Computed values

Ag3 Co2 Cu1 (space group P3m1) | BEEF-vdW (remark: doubtful: it includes the strain energy of another functional's geometry) | ΔHf 0.37 eV/atom
SrRuOsO6 (space group P312) | GW (G0W0 from HSE06) (remark: doubtful) | computed max. energy gap near EF 1.438 eV | computed energy separation between the highest filled and lowest empty states 1.438 eV
Ir1 Ti1 V2 (space group F-43m), neutral titanium antisite on the vanadium site (Ti_V) (next to 4 Ti and 4 V), 32-site supercell, all Δμ = 0 relative to the elemental phases | MACE-MPA-0 (machine-learned potential) | E_form 0.08 eV
Cu5 Pt5 Y2 (space group Pmmm), neutral vacant platinum site (Vac_Pt) (next to 4 Cu, 5 Pt and 3 Y), 24-site supercell, all Δμ = 0 relative to the elemental phases | DFT (r2SCAN) | E_form 1.57 eV
Ti7Nb3Ga3Sb3 (space group P-62m) | MS0 | density of electronic states g(E) within roughly 0.4 eV on either side of the Fermi level 0.770 states/eV per atom
Co1 Ga1 Ge1 (space group P4/nmm), gold substituting for cobalt (Au_Co), 1-in-8 replacement | BEEF-vdW (remark: doubtful: it includes the strain energy of another functional's geometry) | energy of substitution 1.52 eV
Nb3 Si2 (space group P4/mbm), zirconium substituting for niobium (Zr_Nb) (6-fold site), 1-in-18 replacement | hybrid DFT (HSE06) | density of electronic states g(E) within roughly 0.4 eV on either side of the Fermi level 0.428 states/eV per atom
C2 Mg1 Mn1 O6 (space group R-3), iron substituting for manganese (Fe_Mn), 1-in-4 replacement | PBEsol+DMFT | max. long-lived d moment (PM state) 4.864 μB | max. d-shell μ_inst 4.878 μB
B2 IrAl (space group Pm-3m), titanium substituting for aluminum (Ti_Al), 1-in-16 replacement | optB86b-vdW | energy of substitution 0.21 eV
C1 Mo1 N1 Zr1 (space group P3), niobium substituting for zirconium (Nb_Zr) (3-fold site), 1-in-9 replacement | DFT (r2SCAN) | energy of substitution 0.22 eV
Ba1 Ga3 Mg1, film with its surfaces parallel to the (100) planes, thickness ≈ 14 Å, Sn substituted for the outermost Ga | DFT (PBEsol) | density of electronic states g(E) within roughly 0.2 eV on either side of the Fermi level 0.394 states/eV per atom
Mo1 W4 (space group I4/m), (1 0 0)-oriented surface, 10.6-Å-thick slab | HISS | density of electronic states g(E) within roughly 0.2 eV on either side of the Fermi level 0.430 states/eV per atom
Pd2 Sn1 (space group P-62m), (10-10)-oriented surface, 6.4-Å-thick slab | BEEF-vdW (remark: doubtful: it includes the strain energy of another functional's geometry) | surface energy 1.13 J/m^2
In2 O1 Sc4 (space group I4/mmm), neutral indium antisite on the scandium site (In_Sc) (10-fold site), 35-atom simulation cell | DFT (r2SCAN) | greatest distance moved by any host atom 0.403 Å
Ra2CaWO6 (space group Fm-3m), (110) surface, 6.0 Å film | DFT (PBEsol) | surface energy 0.95 J/m^2
S10 Sn2 Ti2 Zr1 (space group C2/m), freestanding sheet, 1 ML | r2SCAN+D3(BJ) | mh* (harmonic average over directions) 0.425 m0
ZnAlPS (space group R3m) | hybrid DFT (HSE06) | computed lowest direct band-gap energy E_dir 3.078 eV | mh* (harmonic average over directions) 0.371 m0
As1 S2 Sc3 (space group C2/m) | AM05 | computed band-gap energy 0.00 eV
Ge1 Hf4 Si1 (space group P4/mcc), (1 0 1)-oriented surface, 10.2-Å-thick slab | DFT-LDA (remark: doubtful: it includes the strain energy of another functional's geometry) | surface energy 2.38 J/m^2
Ag1 Pd2 Sn1 (space group Fm-3m), (1 1 0)-oriented surface, 9.0-Å-thick slab | rev-vdW-DF2 | density of electronic states g(E) within roughly 0.2 eV on either side of the Fermi level 0.452 states/eV per atom
Co5 Rh3 Ru4 (space group P3m1) | DFT-LDA (remark: doubtful: it includes the strain energy of another functional's geometry) | ΔHf 0.12 eV/atom
Hf2 N6 Ti1 Zr3 (space group C2/m), tantalum substituting for hafnium (Ta_Hf), 1-in-6 replacement | hybrid DFT (HSE06) (remark: doubtful) | energy of substitution 1.50 eV
Fe3Sn (space group Pm-3m) | DFT (PBEsol) | a-axis lattice constant 3.757 Å | ρ 8.962 g/cm3 | nearest-neighbor distance averaged over all atoms 2.657 Å | minimum atomic pair distance r_min 2.657 Å
Mn1 Sn2 (space group I4/mcm), lutetium substituting for tin (Lu_Sn), 1-in-16 replacement | hybrid DFT (HSE06) | density of electronic states g(E) within roughly 0.4 eV on either side of the Fermi level 0.423 states/eV per atom | spin polarization near EF -14.92 % | total spin moment per cell 32.07 μB | maximum site-projected spin moment 4.330 μB
La6RuSn2 (space group P-62m), (10-10) surface, 14.5 Å film | DFT (PBEsol) | density of electronic states g(E) within roughly 0.2 eV on either side of the Fermi level 1.121 states/eV per atom
Mo1 O6 Rh2 (space group P4₂/mnm) | PET-OMat-S (machine-learned potential) | volume 11.0 Å³ per atom [experiment: volume = 10.68 Å³/atom (diffraction)]
Cu2 Ru1 Ta1 (space group I4/mmm) | DFT (r2SCAN) | density of electronic states g(E) within roughly 0.4 eV on either side of the Fermi level 0.361 states/eV per atom
P3 Sc4 Se1 (space group Pm-3m) | DFT (r2SCAN) | bulk modulus B0 102 GPa
Ti2Co2Cu (space group P4/mbm), (100) surface, 10.0 Å film | hybrid DFT (HSE06) | density of electronic states g(E) within roughly 0.2 eV on either side of the Fermi level 0.540 states/eV per atom
Al1 Bi1 Ca2 O6 (space group P2₁/c), (0 1 0)-oriented surface, 11.1-Å-thick slab | DFT (r2SCAN) | surface energy 1.38 J/m^2
Hf2InC (space group R3m), Nb substituting for Hf (site 1 of 2), 1 in 14 | DFT (r2SCAN) | energy of substitution 0.58 eV
Ge5 Si8 Sn1 (space group R3m), neutral vacant silicon site (Vac_Si) (site 8 of 8), 42-atom simulation cell | hybrid DFT (HSE06) (remark: doubtful: a label or description may not fit the structure that was computed) | density of electronic states g(E) within roughly 0.4 eV on either side of the Fermi level 0.120 states/eV per atom